Q: What does r2SCAN+rVV10 give for BeZn3Se4 [R3m]?
A: The volume is 21.1 Å³ per atom.

Q: What does MS1 give for Na2HgSiS4 [I-42m]?
A: The volume is 24.4 Å³ per atom.

Q: What does PET-OMat-S (machine-learned potential) give for YInSc2Te2 [P4mm] (+1.6% biaxial strain in the (001) plane)?
A: The volume is 27.4 Å³ per atom.

Measurements on CoSc2 (I4/mcm) find a volume of 19.04 Å³/atom (diffraction).
Q: What does HSE give for CoSc2 [I4/mcm]?
A: The volume is 18.5 Å³ per atom.

Task: estimate the GGA-PBEsol result for CHfNZr [R3m, rhombohedral].
Answer: volume 12.1 Å³ per atom

Task: estimate the r2SCAN+SOC result for Ir<sub>7</sub>Zr [Fm-3m, cubic].
Answer: volume 14.8 Å³ per atom

Task: estimate the GGA-PBEsol result for CoCu<sub>5</sub> [Cmmm, orthorhombic].
Answer: volume 11.2 Å³ per atom

Q: What does HSE give for Cs3RbTe2 [P-4m2]?
A: The volume is 58.1 Å³ per atom.